Computed values

| Compound | Space group | System | Theory | Remark | Highest phonon wavenumber at q = 0 (without LO–TO splitting) [cm-1] | measured |
|---|---|---|---|---|---|---|
| TlAgMnSnCl6 | R3 | - | MACE-MPA-0 (machine-learned potential) | without LO-TO splitting | 247 | - |
| Mg3CuO4 | R-3m | - | MACE-MPA-0 (machine-learned potential) | without LO-TO splitting | 614 | - |
| ZnSe | P63mc | -2.4% uniaxial strain along [11-20] | DFT-PBEsol | without LO-TO splitting | 248 | unstrained ZnSe (zinc blende, F-43m): highest zone-centre phonon = 205 cm⁻¹ (powder, 300 K, Raman scattering) |
| orthorhombic MnPt$_2$Al | Cmmm | - | DFT-PBEsol | not the ground state; without LO-TO splitting | 288 | - |
| cubic RbPbRhF$_6$ | F$\bar{4}$3m | - | DFT (LDA) | without LO-TO splitting | 574 | - |
| orthorhombic Li$_9$BiSb$_2$ | Immm | ε$_{biax}$ = +0.75% in the (001) plane | DFT-PBEsol | without LO-TO splitting | 395 | - |
| rhombohedral Sc$_2$Se$_2$S | R3m | - | rev-vdW-DF2 | without LO-TO splitting | 325 | - |
| monoclinic Fe$_3$Pd | P2/m | - | PET-OMat-S (machine-learned potential) | without LO-TO splitting | 266 | - |